{"formula": "CsCl-type CoSi", "sg": "Pm-3m", "case": "-1.5% biaxial strain in the (001) plane", "expt.": "unstrained CoSi (P213): highest zone-centre phonon 420 cm⁻¹ (single crystal, infrared reflectivity)", "xc": "PBEsol", "remark": "without LO-TO splitting", "top optical phonon [cm⁻¹]": 286}